{"formula": "2H-WSSe", "case": "ultrathin sheet, 1-layer", "xc": "LDA", "theoretical E_g (direct) [eV]": 1.890, "measured": "WSSe (alloy, P63/mmc): optical gap = 1.77 eV (1 layer, micro-photoluminescence peak)"}
{"formula": "Cs2Ge2Cl3Br3", "sg": "Cm", "case": "neutral Cl vacancy (1-fold site), 30-atom cell", "xc": "PBEsol", "total magnetic moment per cell [Bohr magnetons]": 1, "maximum local spin moment [Bohr magnetons]": 0.284}
{"formula": "Ag1 Mg3", "sg": "Immm, No. 71", "xc": "r2SCAN", "remark": "doubtful: it includes the strain energy of another functional's geometry", "formation enthalpy [eV per atom]": -0.1}
{"formula": "Al6 Ni1 Ru1", "sg": "P-6m2, No. 187", "xc": "PET-OMat-S (machine-learned potential)", "bulk modulus B [GPa]": 125}
{"formula": "InP", "case": "(110) film, about 8 Å thick, with As for the outermost P", "xc": "BLYP", "EA [eV]": 3.5}
{"formula": "Ga3AsSb2", "sg": "P3m1", "case": "(11-20) surface, 4.3 Å film", "xc": "PBE", "EA [eV]": 3.9}
{"formula": "Pb4 S4 Sn1 Te1", "sg": "Cm, No. 8", "xc": "PBEsol", "volume per atom [Å^3/atom]": 27}
{"formula": "α-SnO", "sg": "P4/nmm, No. 129", "case": "neutral V_O defect, supercell size: 32 atoms, chemical potential limit: O-rich", "xc": "r2SCAN+rVV10", "energy of formation [eV]": 4.4}
{"formula": "Ni3Fe", "sg": "I4/mmm", "case": "(100) surface, 3.5 Å film", "xc": "PBE", "DOS within ~0.2 eV of E_F [states/eV per atom]": 1.259, "spin polarisation in the vicinity of the Fermi level [%]": -68.66, "maximum local spin moment [Bohr magnetons]": 2.981}
{"formula": "Mo2 Se8 Ta1 W1", "sg": "Pmm2, No. 25", "case": "I_Se defect (next to 1 Mo and 2 W), 1/16 substitution", "xc": "PBE+D3(BJ)", "lattice parameter a [angstrom]": 3.330, "unit cell dimension b [angstrom]": 12.62, "length of lattice vector c [angstrom]": 5.769, "mean distance between the dopant and its 3 nearest neighbours [angstrom]": 2.735, "lattice volume change on a per-atom basis [%]": 0.538}
{"formula": "CdHgS2", "sg": "R3m", "case": "(11-20) surface, 8.3 Å film", "xc": "HSE06@PBE", "theoretical E_g (direct) [eV]": 1.995}
{"formula": "Cs2 Mn1 Te2", "sg": "C2/c, No. 15", "case": "Rb_Cs defect, 1/12 substitution", "xc": "PBE", "total magnetic moment per cell [Bohr magnetons]": 0.000, "maximum local spin moment [Bohr magnetons]": 4.110}
{"formula": "O2 Pb1 Sn1", "sg": "I-4m2, No. 119", "case": "ultrathin sheet, 1-layer", "xc": "rVV10", "IP [eV]": 4.8}
{"formula": "hexagonal Mg2Ni", "xc": "RPBE", "DOS within ~0.4 eV of E_F [states/eV per atom]": 0.502}
{"formula": "MgZnO2", "sg": "R-3m", "case": "(10-10) surface, 5.3 Å film", "xc": "PBEsol", "IP [eV]": 4.9}
{"formula": "Si1 Sn3", "sg": "P3m1, No. 156", "case": "(11-20) facet, H-passivated thin film, t = 8.8 Å", "xc": "PBEsol", "surface energy referenced to the bulk and molecular H2 [J/m^2]": 0.311}